First-principles data

As measured, NiTiO3 (R-3) has a static permittivity of 18 (ceramic). When ilmenite nickel(II) titanate is calculated with r2SCAN+rVV10, with HSE06's ε∞, the static k value is 18.6. We ran r2SCAN+rVV10, with HSE06's ε∞ on CdCl2-type nickel(II) chloride and found that its static k value is 5.2. Measurements on ZrO2 (P42/nmc) find a static permittivity of 26 (tetragonal, ceramic, 298 K, at 100 kHz). When tetragonal zirconium dioxide is calculated with r²SCAN, the static k value is 55.9. As measured, CaTe2O5 (phase not stated) has a static permittivity of 19.3 (ceramic, at 10 GHz). We ran DFT-LDA on CaTe$_2$O$_5$ [P2$_1$/c, #14] and found that its static k value is 13.3. As measured, TbMnO3 (Pnma) has a static permittivity of 16.27 (single crystal, along a, 300 K, infrared reflectivity). We ran r2SCAN+rVV10, with HSE06's ε∞ on TbMnO$_3$ (terbium manganite) [Pnma, #62] and found that its static k value is 16.7. In experiments on Si (Fd-3m), the static permittivity is 11.8 (298 K). When Si (silicon) is calculated with GGA-PBE, the static k value is 13.0. Experimentally, PbWO4 (I41/a) has a static permittivity of 21.4 (ceramic, microwave frequency). When scheelite-type PWO [I4$_1$/a, #88] is calculated with GGA-PBE, the static k value is 30.6. In the lab, TeO2 (P41212) shows a static permittivity of 23.4 (single crystal, 298 K). When alpha-TeO2 [P41212] is calculated with r²SCAN, the static k value is 20.7. In experiments on NaBrO3 (P213), the static permittivity is 5.7 (298 K, at 1 kHz, constant stress). When sodium bromate [P2<sub>1</sub>3, #198] is calculated with HSE, the static k value is 5.9. When CaFeSi2O6 (C2/c) is measured, the static permittivity is 9 (hedenbergite). We ran HSE on CaFeSi$_2$O$_6$ [C2/c, #15] and found that its static k value is 9.2. We ran PBE+D3 on orthorhombic holmium orthoferrite and found that its static k value is 49.9. Measurements on GaS (P63/mmc) find a static permittivity of 8.63 (average over crystal directions). We ran BLYP on β-GaS [P63/mmc] (remark: it relaxed far from the starting structure) and found that its static k value is 5.5.